PET-OMAD-S (machine-learned potential) gives MgAl4ZrN6 in Cm a volume of 11.5 A^3/atom.
SevenNet-0 (machine-learned potential) predicts that thortveitite-type magnesium pyroarsenate (biaxial ε∥ = +2%, (001) plane) has a volume of 12.6 A^3/atom. When unstrained Mg2As2O7 (C2/m) is measured, the volume is 11.77 Å³/atom (diffraction).
PW91 predicts that TaZrSi2 in R-3m (+2% biaxial strain in the (0001) plane) has a volume of 18.5 A^3/atom.
DFT-LDA gives FeAl in Pm-3m a volume of 11.1 A^3/atom. In the lab, it shows a volume of 12.32 Å³/atom (diffraction).
DFT-LDA gives Pd4AuCuSn2 in Amm2, #38 a volume of 15.5 A^3/atom.
optB86b-vdW gives TaNbC2 in P4/mmm a volume of 11.2 A^3/atom.
r²SCAN+rVV10 gives MoSTe in R3m, #160 a volume of 21.5 A^3/atom.
SevenNet-0 (machine-learned potential) gives Ti3Ir3GeSi2 in P-6, #174 a volume of 15.0 A^3/atom.
PBE+D3(BJ) predicts that CdSnO2 in P4mm has a volume of 16.8 A^3/atom.
DFT (PBE) predicts that RhCo3 in Pmm2, #25 (-1.5% [001] uniaxial strain) has a volume of 11.8 A^3/atom.
DFT-LDA gives ordered Ga0.5Al0.5As in P3m1, #156 a volume of 22.4 A^3/atom.
PET-MAD-S 1.6+D3(BJ) (machine-learned potential) predicts that Ba2SnPbO6 in Fm-3m, #225 (biaxial ε∥ = +1%, (001) plane) has a volume of 15.1 A^3/atom.
RPBE predicts that face-centered cubic cobalt has a volume of 11.2 A^3/atom. Experiment gives Co (Fm-3m) a volume of 11.13 Å³/atom (diffraction).
DFT (PBE) gives Be5ZnO6 in Cm, #8 (biaxial ε∥ = +1%, (001) plane) a volume of 7.9 A^3/atom.
PBE+D3(BJ) gives ZrI4 (zirconium tetraiodide) in P2/c, #13 a volume of 39.8 A^3/atom.
DFT (PBEsol) gives fluorite TiO2 in Fm-3m a volume of 9.1 A^3/atom. Experiment gives TiO2 (P42/mnm) a volume of 10.41 Å³/atom (diffraction).
SevenNet-l3i5 (machine-learned potential) predicts that GeHf2O6 in C2 (+2.4% biaxial strain in the (100) plane) has a volume of 22.3 A^3/atom.
DFT (PBE) predicts that CdZn2O3 in Cmc21 (-2% biaxial strain in the (001) plane) has a volume of 13.5 A^3/atom.
SevenNet-0 (machine-learned potential) predicts that ZrTi2VS8 in P2/m, #10 has a volume of 19.7 A^3/atom.
DFT (PBE) predicts that YRh3C in Pm-3m (+1.5% uniaxial strain along [111]) has a volume of 14.6 A^3/atom.
DFT (PBE) predicts that ordered Mg0.25Zn0.75O in Pmm2, #25 (-0.8% [100] uniaxial strain) has a volume of 12.3 A^3/atom.
DFT (PBEsol) predicts that Mg2CdZn3O6 in Pmmm, #47 (biaxial ε∥ = -1.6%, (001) plane) has a volume of 10.1 A^3/atom.
DFT-LDA predicts that Li2PbNAs in P4/mmm has a volume of 15.3 A^3/atom.
GFN1-xTB (tight binding) gives Ti4WC5 in R-3m, #166 (-1% [0001] uniaxial strain) a volume of 9.5 A^3/atom.